DFT results

wurtzite GaAs (P6_3mc), +1% biaxial strain in the (10-10) plane by DFT (PBEsol) → volume 23.0 Å³ per atom [observed: unstrained GaAs (F-43m): volume 22.59 Å³/atom (diffraction)]
half-Heusler MgCuSb (F-43m), +1.5% biaxial strain in the (001) plane by PET-MAD-S 1.6 (machine-learned potential) → strain energy per atom 3.061 meV/atom, average of the two in-plane principal stresses (tension taken as positive) 1.623 GPa
NiAs-type ZrTe by DFT (PBEsol) → density of states within about 0.2 eV of the Fermi energy 0.401 states/eV per atom
Ge7C (Cm) by AM05 (remark: doubtful: it includes the strain energy of another functional's geometry) → formation energy from the elements 0.28 eV atom⁻¹
SrAl2ZrO6 (R32) by rigid-ion Morse (force field) (remark: without LO-TO splitting) → ω_max(Γ) 903 cm⁻¹
Cs2Sn2Cl3Br3 (P-4m2), +1.2% uniaxial strain along [100] by MACE-MPA-0+D3(BJ) (machine-learned potential) → strain energy per atom 0.783 meV/atom, uniaxial stress (tension positive) 0.561 GPa
ZrHfCN (Cm), +2% biaxial strain in the (010) plane by DFT (PBE) → volume 12.7 Å³ per atom
CdZn2STe2 (Cm) by r2SCAN+rVV10 (remark: doubtful: it includes the strain energy of another functional's geometry) → formation energy from the elements -0.63 eV atom⁻¹
Pt2Mo-type VNi2, +2% uniaxial strain along [100], other dimensions held by PET-OMAD-S (machine-learned potential) → strain energy per atom 4.419 meV/atom, uniaxial stress (tension positive) 6.165 GPa
HfMo2TiO8 (P2/m) by DFT (PBEsol) → magnetic moment 0.33 μB per atom
BaPd2P2 (P4/mmm) by DFT (PBEsol) → lowest Γ-point phonon frequency excluding acoustic modes (imaginary reported as negative) 89.76 cm⁻¹
Ge5Si (P3m1), +1.5% biaxial strain in the (11-20) plane by Tersoff (force field) → volume 22.7 Å³ per atom
Zr3TiN4 (P4/mmm), -0.75% biaxial strain in the (001) plane by LAK → density of states within about 0.2 eV of the Fermi energy 0.369 states/eV per atom
TiCl4 (P2/c) by GLLB-SC (remark: doubtful) → m_h* (harmonic average over directions) 1.457 m₀
CrMoC2 (R-3m) by DFT (PBE) → volume 9.6 Å³ per atom
NbVMoO8 (Cm), +2% uniaxial strain along [001], other dimensions held by DFT (PBEsol) → electron effective mass m* 1.16 m₀
TaTiN2 (P4/mmm) by revPBE → volume 10.4 Å³ per atom
Ga2AlP3 (C222) by HSE06@PBE → theoretical energy band gap 2.30 eV
InGaAlN3 (Cm) by r2SCAN+rVV10 → m_h* (harmonic average over directions) 0.538 m₀
Cs2FeCdGe6N6 (Fm-3m) by DFT (PBE) (remark: doubtful) → formation energy from the elements 0.61 eV atom⁻¹
NbW3C4 (Imm2), -1.5% biaxial strain in the (100) plane by DFT (PBE) → lattice parameter along the a axis 2.979 Å, unit-cell parameter b 11.26 Å, unit-cell parameter c 5.045 Å, calculated density 13.59 g/cm^3, average nearest-neighbour interatomic distance 2.184 Å, shortest bond length from C to its first coordination sphere 2.162 Å
Ti6GaAlC2 (P4/mmm) by DFT (PBEsol) → calculated density 4.811 g/cm^3, average nearest-neighbour interatomic distance 2.234 Å, lattice parameter along the a axis 4.128 Å, unit-cell parameter c 8.261 Å, ⟨d⟩ from the Ga site to its 12 NNs 2.908 Å
Bi3Pb (Cm) by revPBE (remark: doubtful) → ⟨v_F⟩ 7.519 10⁵ m/s
4H-Ag (P6_3/mmc), started as P63/mmc by DFT (r2SCAN) → calculated density 10.34 g/cm^3, average nearest-neighbour interatomic distance 2.891 Å, lattice parameter along the a axis 2.891 Å, unit-cell parameter c 9.572 Å, minimum distance from Ag to any other atom 2.891 Å [observed: a = 2.886, c = 10 Å (diffraction); Ag (Fm-3m): density 10.5 g/cm³ (pure)]